DFT results

| formula | space group | theory | average volume per atom [Å³ per atom] | measured |
|---|---|---|---|---|
| tetragonal CsAuI₃ perovskite | I4/mmm | revPBE+D3(BJ) | 42 | volume = 41.49 Å³/atom (297 K, diffraction) |